Formula; Space group; System; Method; Remark; Result; experiment
Fe9CoPd2; P4/mmm; +1.5% biaxial strain in the (001) plane; EAM (force field); -; mean atomic volume 12 Å3/atom; -
Al3GaO6 (aluminum gallium oxide); Cm; (010) biaxial strain, ε = -4.5%; r2SCAN; -; "strain energy Es 56.35 meV/atom; mean biaxial stress (tension positive) -21.40 GPa"; -
Bi4GeTe7; P-3m1; -; LDA; -; E_form -0.2 eV atom⁻¹; formation enthalpy -231.7 kJ/mol (powder, 298 K, EMF of concentration cells)
SnSi5 (tin silicide); P3m1; -; LDA; -; "C44 45.16 GPa; Voigt-Reuss-Hill Poisson ratio ν_VRH 0.265; empirically estimated Vickers hardness 6.895 GPa; polycrystalline longitudinal elastic wave velocity vl 6.586 km/s; transverse acoustic velocity vT in polycrystalline form 3.722 km/s; Debye temperature from elastic constants 441.5 K"; -
zinc blende boron phosphide; F-43m; -; HSE06; -; computed Eg 2.0 eV; band gap 2.0 eV (298 K)
sodium niobate; Pna21; -; CHGNet 0.3.0 (machine-learned potential); -; mean atomic volume 13 Å3/atom; NaNbO3 (Pbcm): volume 11.88 Å³/atom (diffraction)
HfZrGe2O8; P2; +3.38% shear strain between [010] and [001]; PBEsol; doubtful; hole effective mass (harmonic mean over directions) 1.741 m_e; -
CdMg3O4 (cadmium magnesium oxide); Cm; -; r2SCAN; -; computed minimum direct energy gap 2.291 eV; -
fluorite-type SiO2; Fm-3m; -; rigid-ion Morse (force field); -; total energy with respect to the P1 structure 1001 meV/atom; -
Ga2NP; Cm; -; LAK; -; computed Eg 0.5 eV; -
In7AlN8 (indium aluminum nitride); Pm; -; PET-OMAD-S (machine-learned potential); -; K0 138 GPa; -
GeSb2STe3; -; freestanding sheet, ε = +1.6% along the shortest lattice translation, zero transverse strain; PBEsol; -; "mean NN distance 2.875 Å; distance between the outermost atomic planes 10.35 Å; distance from germanium to the closest atom in its first coordination shell 2.775 Å; longest Ge bond length in the first coordination shell 2.790 Å"; -